Within r²SCAN+rVV10, RbFeSeS (C2/m) is found to have a largest sphere-integrated spin magnetisation of 3.23 μB.

Within r²SCAN, CrAu₃ (Pmmn) is found to have a largest sphere-integrated spin magnetisation of 3.81 μB.

Within r²SCAN, UMoC₂ (Pnma) is found to have a largest sphere-integrated spin magnetisation of 0.95 μB and an energy of the lowest competing magnetic order relative to the lowest altermagnetic order of -3.3 meV per magnetic atom.

Within r²SCAN, RbK2RuO4 (I-4) is found to have a largest sphere-integrated spin magnetisation of 0.48 μB.

Within r²SCAN+U+rVV10, CsNiRuCl₆ (P312) is found to have a largest sphere-integrated spin magnetisation of 1.67 μB.

Within r²SCAN+rVV10, Ba₆AsSe₃S₂ (C2/m) is found to have a largest sphere-integrated spin magnetisation of 0.57 μB.

CeCuAl (P6̄2m) was studied in r²SCAN, where its largest sphere-integrated spin magnetisation equals 0.93 μB.

Sr2CoGe2O7 (P-421m) was studied in r²SCAN+U, where its largest sphere-integrated spin magnetisation equals 2.50 μB, its splitting between spin-up and spin-down bands averaged over the top 1 eV of filled states equals 0.000 eV, its average spin splitting within 1 eV above the conduction band minimum equals 0.001 eV and its energy of the lowest competing magnetic order relative to the lowest altermagnetic order equals 0.0 meV per magnetic atom. Experimentally, it has an ordered moment of 2.81 μB (for Co, 2.5 K, neutron powder diffraction).

Within r²SCAN+U, NaScNp₂O₈ (Cmmm) is found to have a largest sphere-integrated spin magnetisation of 0.96 μB.

FeCo₆Al₅ (Cmmm) was studied in r²SCAN, where its largest sphere-integrated spin magnetisation equals 3.03 μB.

BaSr₂Fe₂N₄ (Immm) was studied in r²SCAN, where its largest sphere-integrated spin magnetisation equals 1.76 μB.

Y2CoZn (P21/m) was studied in r²SCAN, where its largest sphere-integrated spin magnetisation equals 1.33 μB.